Simulation summary

According to HSE06@PBE, aluminium nitride (P63/mmc) has a calculated band gap of 2.92 eV. Measurements on AlN (wurtzite, P63mc) find a band gap of 6.28 eV (300 K). At the PBE level, CdZn2S3 (R3) (under biaxial strain of -2% in the (0001) plane) shows a calculated band gap of 1.55 eV. According to PBEsol, rutile (titania) (under biaxial strain of -0.5% in the (001) plane) has a calculated band gap of 1.83 eV. Experimentally, unstrained TiO2 (rutile, P42/mnm) has a band gap of 3.02 eV (indirect). At the PBE level, ordered Hf0.75Zr0.25O2 (I-42m) shows a calculated band gap of 4.44 eV. According to GW (G0W0 from PBEsol), 4H-carborundum has a calculated band gap of 3.15 eV. Experiment gives SiC (P63mc) a band gap of 3.26 eV (4H, below 5 K). At the HSE06@PBE level, gray selenium (Se) (under biaxial strain of -1.2% in the (10-10) plane) shows a calculated band gap of 1.10 eV. When unstrained Se (hexagonal selenium, P3121) is measured, the band gap is 1.8 eV (quoted experimental value). At the HSE06@PBE level, GeSi4C5 (Cm) (at 4 GPa) shows a calculated band gap of 2.31 eV. At the PBE level, Rb2TaNbO6 (Pm) (in the unit cell of K2TaNbO6) shows a calculated band gap of 1.94 eV. At the r2SCAN level, hedenbergite (CaFeSi2O6) (-2.25% [001] uniaxial strain, lateral dimensions fixed) (remark: doubtful: the cells may be in different spin or electronic states, so their differences needn't come from the stated change) shows a calculated band gap of 0.51 eV. At the r2SCAN level, NbO2 (I41/a) (-0.75% biaxial strain in the (001) plane) shows a calculated band gap of 0.49 eV. As measured, NbO2 (distorted rutile, body-centred tetragonal, I41/a) has a band gap of 0.85 eV (film, optical absorption). At the r2SCAN level, WMo2C3 (P-6m2) (+2% axial strain in the [1-100] direction) shows a calculated band gap of 0.00 eV. At the HSE06+D3(BJ)-ATM level, CdZnSeTe (R3m) (under biaxial strain of -2.4% in the (10-10) plane) shows a calculated band gap of 1.54 eV. At the PBE+D3 level, ordered Sn0.5Si0.5O2 (Cmmm) shows a calculated band gap of 1.54 eV. According to AM05, Nb3W3C4 (P4mm) (external pressure of 2.5 GPa) has a calculated band gap of 0.00 eV. According to PBE, AlF3 (Pm-3m) (+0.75% biaxial strain in the (111) plane) has a calculated band gap of 7.58 eV. In the lab, unstrained AlF3 (R-3c) shows a band gap of 11.0 eV (approximate value). At the GFN1-xTB (tight binding) level, a sheet of CuI (+1.5% uniaxial strain in its plane, at right angles to a shortest lattice vector) shows a calculated band gap of 5.25 eV.